Simulation summary

PET-OMat-S+D3(BJ) (machine-learned potential) run on SrGaAlTe4 (P4/nbm) finished: volume = 31.8 Å³ per atom
DFT (PBEsol) run on rhombohedral Zr2W3Al (No. 166) finished: volume = 17.8 Å³ per atom
SevenNet-l3i5 (machine-learned potential) run on gamma′-TaCo3 finished: volume = 12.1 Å³ per atom; vs measured: volume = 12.36 Å³/atom (diffraction)
DFT (r2SCAN) run on MoNiAl2 (P4/mmm) finished: volume = 13.5 Å³ per atom
DFT (r2SCAN) run on rhombohedral ScInS2 (No. 160), biaxially strained by -2.4% in the (0001) plane finished: volume = 21.9 Å³ per atom
PET-OMAD-S+D3(BJ) (machine-learned potential) run on trigonal In4GaAlP6 (No. 156) finished: volume = 23.0 Å³ per atom
r2SCAN+D3(BJ)-ATM run on orthorhombic Y6Zn3AlGa2 (No. 71), +1.2% [001] uniaxial strain finished: volume = 22.6 Å³ per atom
PET-OMat-S (machine-learned potential) run on tetragonal CaZrCo2 (No. 123) finished: volume = 17.7 Å³ per atom
hybrid DFT (HSE06) run on orthorhombic CsRbNiO2 (No. 63) finished: volume = 25.1 Å³ per atom
MS1 run on low-pressure Mg3BN3, biaxially strained by -0.75% in the (0001) plane finished: volume = 12.3 Å³ per atom; vs measured: unstrained Mg3BN3 (P63/mmc): volume = 12.46 Å³/atom (diffraction)
hybrid DFT (HSE06) run on tetragonal ordered CdSe0.5Te0.5 (No. 122), external pressure of 0.5 GPa finished: volume = 31.7 Å³ per atom
HISS run on TaRuFeZn (Imm2) (remark: doubtful) finished: volume = 14.2 Å³ per atom
DFT (PBEsol) run on Li3HF2 (P-3m1) finished: volume = 8.0 Å³ per atom
DFT (r2SCAN) run on monoclinic SrTiF5 (No. 15), external pressure of 3 GPa finished: volume = 14.7 Å³ per atom
MACE-MPA-0 (machine-learned potential) run on tetragonal NiSn4 (No. 139), biaxially strained by -2.4% in the (001) plane finished: volume = 23.4 Å³ per atom
DFT (LDA) run on cubic ordered Mg0.75Hg0.25Te (No. 215) finished: volume = 32.7 Å³ per atom